Formula  Space group  Method  Remark  ΔH$_{f}$ [eV/atom]  measured
CoPtGeSi  Pm  DFT (PBE)  -  -0.4  -
Au2Ta2P3Cl3  Amm2  DFT-LDA  doubtful: it includes the strain energy of another functional's geometry  -0.5  -
HgCa$_{2}$Sb  Fm$\bar{3}$m  DFT (PBE)  doubtful: it includes the strain energy of another functional's geometry  -0.7  -
NiPdLa$_{4}$O$_{8}$  C2/m  DFT (PBEsol)  not the ground state; doubtful: it includes the strain energy of another functional's geometry  -2.6  -
RhRu$_{3}$  P$\bar{6}$m2  DFT (PBE)  -  0.0  -
WMoO$_{5}$  I4mm  vdW-DF-cx  -  -2.0  -
VCdLa$_{2}$O$_{6}$  P2$_{1}$/c  PBE+U  -  -3.0  -
ZrSi  Cmcm  DFT (PBEsol)  -  -0.5  ZrSi (FeB type, Pnma): formation enthalpy = -37 kcal/mol (298 K)
Al$_{4}$MnO$_{7}$  C2/c  PBE+U  -  -3.2  -
TaLu$_{3}$O$_{7}$  C222$_{1}$  DFT (PBEsol)  -  -3.4  -
HfSiC$_{2}$  P6$_{3}$mc  DFT (PBE)  -  0.0  -
Pt4GeSi3  P21/m  DFT (PBE)  -  -0.6  -
ordered HgS$_{0.5}$Se$_{0.5}$  R3m  DFT (PBEsol)  doubtful  -0.2  -
ordered Hf$_{0.5}$Ti$_{0.5}$O$_{2}$  P$\bar{4}$m2  DFT (PBE)  -  -3.1  HfTiO4 (orthorhombic alpha-PbO2 type, disordered, Pbcn): formation enthalpy = -2034 kJ/mol, or -3.513 eV/atom (powder, 298 K, oxide-melt solution calorimetry with tabulated oxide enthalpies)
Al$_{2}$Ga$_{2}$Ca  C2/m  rVV10  doubtful: it includes the strain energy of another functional's geometry  -0.3  -
Al$_{6}$CoPt$_{5}$  Cmmm  DFT (PBEsol)  doubtful: it includes the strain energy of another functional's geometry  -0.9  -
InAgRbCsF$_{6}$  F$\bar{4}$3m  DFT (PBEsol)  -  -2.4  -
AgRbCsSbCl$_{6}$  F$\bar{4}$3m  DFT-LDA  doubtful: it includes the strain energy of another functional's geometry  -1.4  -
TiCs$_{2}$Br$_{3}$I$_{3}$  R3m  r2SCAN meta-GGA  -  -1.7  -
TlBiSe2  R-3m  PET-OMat-S (machine-learned potential)  -  -0.4  -
SiMoN$_{2}$F$_{4}$  Amm2  PBE+D3(BJ)  -  -1.8  -
Cd$_{3}$O$_{2}$Se  P$\bar{3}$m1  SevenNet-0 (machine-learned potential)  -  -0.8  -
CaCoOS  Cmcm  DFT (PBE)  -  -1.4  -
InGaSe2  P-6m2  PBE+D3(BJ)  -  -0.5  -